DFT results

WPBr (R3m) by PBE+D3(BJ) -> Voigt–Reuss–Hill shear modulus 50.52 GPa, VRH-averaged elastic modulus E 121.6 GPa, C11 197.4 GPa, C12 40.72 GPa, C13 30.10 GPa, C33 79.07 GPa
CdSnBr₄ (C2/m) by rev-vdW-DF2 -> formation enthalpy -1.04 eV/atom
MgZnO2 (Cm), (010) surface, 6.5 Å film by PET-OMat-S (machine-learned potential) -> surface energy γ 1.12 J/m^2
NiCu₄ (001) surface (C2/m), 10.9 Å thick film by PBE -> surface energy γ 1.55 J/m^2
WMo₂C₃ (P6̄m2), neutral C vacancy (V_C) (next to 6 Mo), 24-atom simulation cell by PBEsol -> mean outward displacement of first-shell atoms from the defect site 0.014 Å, maximum host-atom displacement 0.024 Å
Ta₃WC₂ (P3m1), neutral C vacancy (V_C) (next to 3 Ta and 3 W), 24-atom supercell, elemental reference states by PBEsol -> E_f 2.66 eV
MgSiN₂ (112̄0) surface (R3m), 9.3 Å thick film by PBE -> mean distance to the closest neighbouring atom 1.776 Å, film thickness (nucleus to nucleus) 8.390 Å, shortest interatomic contact 1.635 Å
chalcopyrite CuBS₂ by HSE06 -> calculated bandgap energy 2.77 eV; vs measured: band gap 3.61 eV (powder, UV-Vis diffuse reflectance)